DFT results

compound; symmetry; system; method; remark; result; experimental value
SnKFI2; P21/m; -; r²SCAN+rVV10; without LO-TO splitting; highest Γ-point phonon frequency 409 1/cm; -
ordered MoAs0.5P0.5; Pmc21; -; GGA-PBEsol; -; calculated electronic band gap 0.0 eV; -
Zn5AlV4; P1; -; r²SCAN; doubtful: the cell and its end members may not have kept one structure; mixing enthalpy with respect to C2/m V2Al3 and C2/m V2Zn3 4.361 meV per atom; -
CMo2; P-3m1; -; r²SCAN; -; "length of lattice vector a 3.053 Å; c-axis lattice parameter 4.642 Å; mass density 9.037 g/cm3; mean distance to the closest neighbouring atom 2.111 Å; mean Mo–neighbor distance (3 nearest neighbors) 2.111 Å"; a = 3.002, c = 4.729 Å (Mo2C type, pseudohexagonal), density 9.06 g/cm³ (Mo2C type, hexagonal, x-ray)
TaMoO4; P-421m; -; CHGNet 0.3.0 (machine-learned potential); "doubtful: it relaxed to a cell whose proportions differ from the given one's by over 8%; without LO-TO splitting"; highest Γ-point phonon frequency 723 1/cm; -
InRuBa2O6; Fm-3m; (111) biaxial strain, ε = +1.5%; r²SCAN; not the ground state; cell volume per atom 14 Å^3/atom; unstrained InRuBa2O6 (P-3m1): volume 14.34 Å³/atom (diffraction)
Ir3Rb2CsTe6; Cm; -; GGA-PBEsol; without LO-TO splitting; highest Γ-point phonon frequency 181 1/cm; -
ordered NbSi0.75Ge0.25Se; I-42m; -; r²SCAN+D3(BJ); -; DOS near EF (about ±0.4 eV) 0.410 states/eV per atom; -
AgTlI2; I4/mcm; at 4 GPa; HSE; -; cell volume per atom 30 Å^3/atom; AgTlI2 (I4/mcm) at ambient pressure: volume 33.30 Å³/atom (diffraction)
SnGe4Si; Imm2; under 1.5 GPa; HSE; -; "longest Sn–neighbour distance in the first coordination sphere 2.585 Å; volume change -2.046 %"; -
ZnNa2SiSe4; I-4; -; SCAN+rVV10; -; formation energy per atom -0.9 eV/atom; -
Cu3KO2; P-3m1; -; r²SCAN; -; formation energy per atom -0.8 eV/atom; -